Mg₂CeLa (space group Fm-3m, #225), biaxial ε∥ = -1%, (001) plane
functional: PBEsol
volume: 28.3 A^3/atom

Ta₂O₅ (space group Pmmn, #59), biaxial ε∥ = +1%, (100) plane
functional: PBE
lattice constant a: 3.840 Å
lattice constant b: 13.26 Å
cell parameter along the c axis: 3.944 Å
calculated density: 7.308 g cm⁻³
average nearest-neighbour interatomic distance: 1.912 Å
shortest O–neighbor distance in the first coordination shell: 1.866 Å
experiment: unstrained Ta2O5 (phase not stated): density 8.24 g/cm³

InGa5N6 (space group Cm)
functional: HSE06@PBE
theoretical smallest valence-to-conduction band gap at the same k-point: 2.436 eV

LaScGa₂O₆ (space group P4/mmm, #123), using the LaYGa₂O₆ cell parameters
functional: RPBE
average electron effective mass: 1.00 m₀

W₂MoGeSi₅ (space group Cm, #8), uniaxial strain ε = -1.5% along [001]
functional: PBE
lattice constant a: 8.574 Å
lattice constant b: 3.257 Å
cell parameter along the c axis: 9.597 Å
calculated density: 9.040 g cm⁻³
average nearest-neighbour interatomic distance: 2.613 Å
shortest Ge–neighbor distance in the first coordination shell: 2.631 Å

alpha-Ga2O3 (space group R-3c), +2% uniaxial strain along [0001]
functional: r²SCAN
average electron effective mass: 0.24 m₀
experiment: Ga2O3 (alpha (corundum, rhombohedral), R-3c): electron mass 0.297 m_e (film, in the basal plane, infrared ellipsometry)

Th₂N₂Te (space group I4/mmm, #139)
functional: r²SCAN
εs: 31.8

SbI₃ (space group R-3, #148), using the AsI₃ cell parameters
functional: HSE06@PBE
theoretical electronic band gap: 2.55 eV
experiment: unstrained SbI3 (R-3): band gap 2.3 eV

MgIn₂O₄ (space group I4/mmm, #139)
functional: PBEsol
remark: doubtful: it includes the strain energy of another functional's geometry
formation energy per atom: -1.54 eV atom⁻¹

ZrAgZnC₂ (space group I-4m2, #119)
functional: r²SCAN
formation energy per atom: 0.43 eV atom⁻¹

InAlSb₂ (space group P-4m2, #115)
functional: PBE
remark: doubtful: it includes the strain energy of another functional's geometry
formation energy per atom: -0.13 eV atom⁻¹

InAlO₃ (space group R32, #155)
functional: r²SCAN
theoretical smallest valence-to-conduction band gap at the same k-point: 3.546 eV